Calculated properties

Formula & Space group & System & Method & Remark & Result & lab value \\
\hline
SnSi4C5 & Imm2 & -1.5% biaxial strain in the (001) plane & PET-OMAD-S (machine-learned potential) & - & cell volume per atom 11.1 A^3/atom & - \\
Pb$_{3}$ZnS$_{4}$ & R-3m & - & DFT (PBE) & - & formation energy from the elements -0.48 eV per atom & - \\
PbMgS$_{2}$ & R-3m & - & r2SCAN meta-GGA & - & theoretical E$_{g}$ (direct) 1.846 eV & - \\
ScLaBiFeO$_{6}$ & R3 & - & DFT (PBEsol) & not the ground state & highest spin magnetic moment among all atomic sites 3.671 Bohr magnetons & - \\
ordered W$_{0.5}$Mo$_{0.5}$S$_{2}$ & P-6m2 & - & optB88-vdW & - & lowest optical-branch frequency at the BZ center (negative for an imaginary mode) 27.49 1/cm & - \\
BaCu$_{2}$PBr & I4mm & - & DFT (PBE) & without LO-TO splitting & ω$_{max}$(Γ) 371 1/cm & - \\
LuScO$_{2}$I$_{2}$ & P4mm & - & DFT-LDA & - & directional harmonic mean hole mass ⟨1/m$_{h}$*⟩⁻¹ 0.623 mₑ & - \\
2H-tungsten ditelluride & P6$_{3}$/mmc & +1.5% uniaxial deformation along [1-100] & GW (G0W0 from LDA) & - & theoretical bandgap 1.06 eV & WTe2 (6-layer polytype, Pmn21): band gap 0.03 eV (film, doped, 2 layers, 10 K, ARPES) \\
MoVC & P3m1 & on the lattice of TaVC & DFT-LDA & - & density of electronic states g(E) within roughly 0.2 eV on either side of the Fermi level 0.514 states/eV per atom; Fermi velocity averaged over the Fermi surface 4.388 10⁵ m/s & - \\
ThCoAl$_{4}$ & Cmcm & - & DFT (PBEsol) & - & density of electronic states g(E) within roughly 0.4 eV on either side of the Fermi level 0.418 states/eV per atom; G$_{H}$ 66.54 GPa; Young's modulus (Voigt–Reuss–Hill average) 165.6 GPa; VRH Poisson's ratio 0.244; speed of sound (longitudinal, polycrystalline) 5.601 km s⁻¹; polycrystalline shear wave velocity 3.257 km s⁻¹ & - \\
Sn2SSe & P4/mmm & - & PET-OMat-S (machine-learned potential) & - & formation energy from the elements -0.42 eV per atom & - \\
ZrP & Fm-3m & at 7.5 GPa & DFT (PBEsol) & - & cell volume per atom 17.1 A^3/atom & ZrP (Fm-3m) at ambient pressure: volume 18.30 Å³/atom (diffraction) \\
cubic perovskite strontium cobaltite & Pm-3m & - & RPBE & - & net magnetization 0.48 μB/atom & saturation moment per atom 0.5 μB (cubic perovskite) \\
TaNbNi2Al4 & Cm & - & DFT (PBEsol) & - & cell volume per atom 14.4 A^3/atom & - \\
LaYAl$_{2}$O$_{6}$ & P4/mmm & +1.6% uniaxial deformation along [001] & SevenNet-l3i5 (machine-learned potential) & - & cell volume per atom 10.8 A^3/atom & - \\
Zr$_{5}$SiN$_{8}$ & I-4 & - & DFT (PBE) & doubtful: it includes the strain energy of another functional's geometry & formation energy from the elements -1.28 eV per atom & - \\
Na$_{2}$Au & I4/mcm & - & AM05 & - & density of electronic states g(E) within roughly 0.2 eV on either side of the Fermi level 0.292 states/eV per atom & - \\
Na2MnCoAs2 & P-4m2 & - & MACE-MPA-0 (machine-learned potential) & - & formation energy from the elements -0.37 eV per atom & - \\
Ni$_{2}$AuAg & Pmm2 & - & DFT (PBE) & - & density of electronic states g(E) within roughly 0.2 eV on either side of the Fermi level 1.149 states/eV per atom; Fermi velocity averaged over the Fermi surface 2.434 10⁵ m/s; spin polarisation in the vicinity of the Fermi level -62.01 %; highest spin magnetic moment among all atomic sites 0.407 Bohr magnetons & - \\
chalcopyrite LiInS2 & I-42d & - & DFT (PBE) & without LO-TO splitting & ω$_{max}$(Γ) 358 1/cm & LiInS2 (Pna21): highest zone-centre phonon 400.4 cm⁻¹ (single crystal, polarized infrared reflectivity fit) \\
TaMoSe4 & P-6m2 & - & revPBE & - & density of electronic states g(E) within roughly 0.2 eV on either side of the Fermi level 0.420 states/eV per atom & - \\
InScSTe2 & - & sheet, +1% biaxial strain in its plane & DFT (PBEsol) & doubtful & ionization energy 5.08 eV & - \\
niobium phosphide (NbP) & I4$_{1}$md & - & optB88-vdW & without LO-TO splitting & ω$_{max}$(Γ) 378 1/cm & highest zone-centre phonon 389.2 cm⁻¹ (non-centrosymmetric body-centred tetragonal (NbAs type), single crystal, 300 K, polarized micro-Raman) \\
FeCoPdNi & Pmmm & - & DFT (PBEsol) & - & cell volume per atom 11.8 A^3/atom & - \\